First-principles data

Q: What does r²SCAN give for LaAgIn5 (P4/mmm)?
A: The cell parameter a is 4.882 angstrom, the lattice parameter c is 7.594 angstrom, the D_calc is 7.532 g/cm³ and the mean nearest-neighbour distance is 3.011 angstrom.

Q: What does r²SCAN give for Ca3Cu2Zn2P4 (P-3m1)?
A: The cell parameter a is 4.014 angstrom, the lattice parameter c is 14.68 angstrom, the D_calc is 4.071 g/cm³ and the mean nearest-neighbour distance is 2.532 angstrom.
When it is measured, a = 4.034, c = 14.604 Å (diffraction).

Q: What does r²SCAN give for Li2ClBr (No. 115) (P = 1 GPa)?
A: The cell parameter a is 3.962 angstrom, the lattice parameter c is 5.546 angstrom, the D_calc is 2.465 g/cm³, the mean nearest-neighbour distance is 2.389 angstrom, the shortest Br nearest-neighbour distance is 2.481 angstrom and the longest Br–X distance (X = first-shell neighbor) is 2.481 angstrom.

Q: What does r2SCAN+D3(BJ) give for Sn3S4Se2 (No. 156)?
A: The cell parameter a is 3.715 angstrom, the lattice parameter c is 18.13 angstrom, the D_calc is 4.922 g/cm³ and the mean nearest-neighbour distance is 2.607 angstrom.

Q: What does r2SCAN+rVV10 give for hexagonal boron nitride (P = 4 GPa)?
A: The cell parameter a is 2.495 angstrom, the lattice parameter c is 6.040 angstrom, the D_calc is 2.532 g/cm³, the mean nearest-neighbour distance is 1.440 angstrom, the shortest N nearest-neighbour distance is 1.440 angstrom and the longest N–X distance (X = first-shell neighbor) is 1.440 angstrom.
Experiment gives BN (graphite-like, P63/mmc) at ambient pressure a density of 2.25 g/cm³ (crystal specific gravity). Experiment gives BN (hexagonal, graphite type, P63/mmc) at ambient pressure a = 2.51, c = 6.69 Å (298 K).

Q: What does r²SCAN give for NbP2 (C2/m) (-1% biaxial strain in the (001) plane)?
A: The cell parameter a is 8.784 angstrom, the lattice parameter b is 3.262 angstrom, the lattice parameter c is 7.575 angstrom, the D_calc is 5.397 g/cm³, the mean nearest-neighbour distance is 2.452 angstrom and the shortest P nearest-neighbour distance is 2.192 angstrom.
Experiment gives unstrained NbP2 (C2/m) a density of 5.392 g/cm³ (X-ray).

Task: estimate the r²SCAN result for Al5As4Sb (I-4).
Answer: cell parameter a 9.129 angstrom, lattice parameter c 5.777 angstrom, D_calc 3.837 g/cm³, mean nearest-neighbour distance 2.480 angstrom, shortest As nearest-neighbour distance 2.461 angstrom and longest As–X distance (X = first-shell neighbor) 2.474 angstrom

Q: What does r²SCAN give for intermetallic Cu5In (No. 12) (under biaxial strain of +3% in the (001) plane)?
A: The cell parameter a is 4.694 angstrom, the lattice parameter b is 8.268 angstrom, the lattice parameter c is 4.423 angstrom, the D_calc is 8.868 g/cm³, the mean nearest-neighbour distance is 2.564 angstrom and the shortest Cu nearest-neighbour distance is 2.536 angstrom.